DFT results

cubic CsPbCl3 (Pm-3m) was studied in PBE, where its atomic volume equals 37.7 Å³/atom. In the lab, CsPbCl3 (Pm-3m) shows a volume of 35.22 Å³/atom (diffraction).
Within MACE-MPA-0 (machine-learned potential), Hf4WC5 (R-3m) (+1% equibiaxial strain in (0001)) is found to have an atomic volume of 12.2 Å³/atom.
Within PBEsol, LaTaO2S2 (R-3m) is found to have an atomic volume of 17.1 Å³/atom.
4H-carborundum (at 5 GPa) was studied in vdW-DF, where its atomic volume equals 10.6 Å³/atom. Measurements on SiC (R3m) at ambient pressure find a volume of 10.34 Å³/atom (diffraction).
Within PET-OMat-S (machine-learned potential), CuPt-ordered GaP0.5As0.5 is found to have an atomic volume of 22.3 Å³/atom.
Within PET-MAD-S 1.6+D3(BJ) (machine-learned potential), wurtzite InN (P63mc) (-1.5% biaxial strain in the (10-10) plane) is found to have an atomic volume of 15.2 Å³/atom. When unstrained InN (P63mc) is measured, the volume is 15.39 Å³/atom (diffraction).
Within MACE-MPA-0 (machine-learned potential), ordered PbHf0.5Ti0.5O3 (Pmm2) is found to have an atomic volume of 14.0 Å³/atom.
Within PBE, marcasite-type RuP2 (Pnnm) (at 12 GPa) is found to have an atomic volume of 13.9 Å³/atom. When RuP2 (Pnnm) at ambient pressure is measured, the volume is 14.42 Å³/atom (diffraction).
RuPtS4 (Cmmm) was studied in PET-OMat-S (machine-learned potential), where its atomic volume equals 18.2 Å³/atom.
Within PBE, Tb3Fe6In2 (Im-3m) is found to have an atomic volume of 18.1 Å³/atom.
Within PBE, rock-salt magnesium monosulfide (at 10 GPa) is found to have an atomic volume of 16.0 Å³/atom. Experiment gives MgS (Fm-3m) at ambient pressure a volume of 17.61 Å³/atom (diffraction).
rock-salt lanthanum monoantimonide (at 2 GPa) was studied in PBE, where its atomic volume equals 33.9 Å³/atom. Measurements on LaSb (Fm-3m) at ambient pressure find a volume of 33.93 Å³/atom (diffraction).
cadmium(II) telluride was studied in PBE+D3(BJ), where its atomic volume equals 34.6 Å³/atom. In experiments on CdTe (F-43m), the volume is 34.01 Å³/atom (diffraction).
Cd2Zn3S3Se2 (R3m) (-1.5% uniaxial strain along [0001]) was studied in r2SCAN, where its atomic volume equals 23.0 Å³/atom.
YGaO3 (I4/mcm) (at 9 GPa) was studied in PET-MAD-S 1.6 (machine-learned potential), where its atomic volume equals 10.5 Å³/atom.
Ir2Co2P (Ccc2) was studied in PBE, where its atomic volume equals 12.9 Å³/atom.
Within rSCAN, SnSi2O6 (C2) is found to have an atomic volume of 14.0 Å³/atom.
Within PET-OMAD-S (machine-learned potential), Sn2Ge3Se2Te3 (Cm) (-3% biaxial strain in the (001) plane) is found to have an atomic volume of 26.0 Å³/atom.
Within PBEsol, ilmenite CdSnO3 (R-3) (-0.5% biaxial strain in the (0001) plane) is found to have an atomic volume of 13.0 Å³/atom.
CsPt2Se3 (R-3m) (at 2 GPa) was studied in PBE, where its atomic volume equals 27.8 Å³/atom.
Within r2SCAN, Al2PAs (R3m) is found to have an atomic volume of 21.7 Å³/atom.
Within PBEsol, HfVNiSi2 (I-4m2) is found to have an atomic volume of 14.3 Å³/atom.
TaNBr (Cmmm) (at 6 GPa) was studied in revPBE, where its atomic volume equals 17.0 Å³/atom.
Within LDA, BaZrGe2 (Pmn2_1) is found to have an atomic volume of 23.1 Å³/atom.